* cobalt metaphosphate (CoP2O6) (P-31m), on the lattice of CoAs2O6: SevenNet-l3i5 (machine-learned potential) elastic stiffness constant C44 24.59 GPa, Hill-averaged Poisson ratio 0.272, aggregate compressional wave velocity VP 5.731 km/s, isotropic aggregate VS 3.205 km/s, Debye temperature derived from elastic moduli 487.7 K
* Cu3Ni3Cd2 (Pmmm): PBEsol volume 12.7 Å³/atom
* Co2IrRu3Ti2 (Pmm2): PBEsol magnetization M 0.02 Bohr magnetons per atom
* AgCu3O4 (P2): PBEsol relative energy E_rel (reference: Fmmm ordering) 19.60 meV per atom
* AlGa6N3As4 (R3m): r2SCAN (remark: doubtful: it includes the strain energy of another functional's geometry) ΔEf 0.01 eV/atom
* Fe2CoGe (F-43m): LDA ΔEf -0.21 eV/atom
* Fe3As2O8 (P-1): SCAN+rVV10 largest single-site spin moment (m_max) 3.661 Bohr magnetons
* Cd12W (Im-3): MACE-MPA-0 (machine-learned potential) volume 22.2 Å³/atom
* Ga2Cr2S5 (P63/mmc): PET-OMat-S (machine-learned potential) (remark: doubtful: it includes the strain energy of another functional's geometry) ΔEf -0.58 eV/atom
* IrTe6Br3 (R-3c), on the lattice of IrTe6I3: r2SCAN+rVV10 average nearest-neighbour interatomic distance 2.766 Å, avg. NN distance at the Br site (2 neighbors) 2.943 Å
* hexagonal niobium disilicide, +3% biaxial strain in the (10-10) plane, other dimensions held: LDA calculated energy gap 0.00 eV [expt.: unstrained NbSi2 (P6222): band gap 0 eV (a metal, no gap)]
* CaGaGe (P63/mmc): SevenNet-l3i5 (machine-learned potential) ΔEf -0.53 eV/atom
* WTa7 (R-3m): SevenNet-l3i5 (machine-learned potential) (remark: without LO-TO splitting) highest optical phonon frequency at Γ 167 1/cm
* BiSc2LiO6 (R3): r2SCAN+rVV10+SOC effective mass of electrons 0.77 mₑ
* In2CuNi2 (P-3m1), +3% biaxial strain in the (0001) plane: r2SCAN cell parameter a 4.274 Å, lattice constant c 5.198 Å, ρ 8.292 g/cc, average nearest-neighbour interatomic distance 2.523 Å, shortest Cu nearest-neighbour distance 2.581 Å, longest center-to-vertex distance in the Cu coordination polyhedron 2.581 Å
* molybdic oxide (MoO3) (Cmcm), +0.8% biaxial strain in the (100) plane: r2SCAN+rVV10 longest center-to-vertex distance in the O coordination polyhedron 1.946 Å, relative change in the (100) interplanar spacing -0.123 %
* H4CuO2Cl2 (Pmna), at 7.5 GPa: GW (G0W0 from r2SCAN) calculated energy gap 3.35 eV
* InFe4Ti (F-43m), +2.4% biaxial strain in the (111) plane: PBEsol (remark: doubtful) near-Fermi-level density of states (DOS, window half-width ≈ 0.2 eV) 0.694 states/eV per atom, spin polarisation near the Fermi level 7.34 %, largest single-site spin moment (m_max) 1.812 Bohr magnetons, E_MCA (positive: easy axis, negative: easy plane) 0.001 meV per atom, Ku 0.010 MJ/m³, mL (most magnetic element) 0.046 Bohr magnetons
* SbSe2 (C2/m): HSE06+D3 calculated direct band gap 1.365 eV
* SnMgPAs (I212121): HSE06 calculated direct band gap 1.710 eV, direction-averaged hole mass mh (harmonic mean) 0.283 mₑ
* wurtzite gallium(III) phosphide, +4.5% shear strain between [1-100] and [0001]: PBEsol direction-averaged hole mass mh (harmonic mean) 0.259 mₑ, strain energy 5.401 meV per atom, σ_shear 1.916 GPa [expt.: unstrained GaP (cubic, F-43m): hole mass 0.6 m_e]
* Sn2Ni3Co (P-3m1), -2.4% biaxial strain in the (0001) plane: HSE06 near-Fermi-level density of states (DOS, window half-width ≈ 0.2 eV) 0.425 states/eV per atom, strain energy 20.90 meV per atom, average in-plane stress (σxx + σyy)/2 (tensile > 0) -10.88 GPa
* YAB (Al3YB4O12), at 16 GPa: PBEsol calculated direct band gap 5.610 eV [expt.: Al3YB4O12 (R32) at ambient pressure: optical gap 7.5 eV (ultraviolet transmission cutoff)]
* C12H10Cl2ZnN2O4 (P-1), +3% uniaxial strain along [100]: PBEsol+D3 calculated direct band gap 2.546 eV
* Ca2Ag7AuP4 (Pm): HSE06 calculated energy gap 0.00 eV
* Ti12CO3N2 (Cmm2), at 5 GPa: PBEsol calculated energy gap 0.00 eV
* C16H48Ge4Tl2P2 (P-1): HSE06+D3 calculated direct band gap 4.317 eV
* PbInZn4Hf6 (I4/mmm), +1% biaxial strain in the (001) plane: r2SCAN near-Fermi-level density of states (DOS, window half-width ≈ 0.4 eV) 0.694 states/eV per atom, strain energy 1.547 meV per atom, average in-plane stress (σxx + σyy)/2 (tensile > 0) 1.304 GPa
* Ni3In3Co4 (P3m1): r2SCAN volume 15.0 Å³/atom
* MoW2ZrSi4 (C2/m): PBEsol volume 15.4 Å³/atom
* SnSiC2 (Pmm2): optB88-vdW (remark: doubtful: it includes the strain energy of another functional's geometry) ΔEf 0.75 eV/atom
* Co2BaGe (P63/mmc), at 3 GPa: LDA near-Fermi-level density of states (DOS, window half-width ≈ 0.2 eV) 1.241 states/eV per atom, spin polarisation near the Fermi level -43.67 %, largest single-site spin moment (m_max) 0.472 Bohr magnetons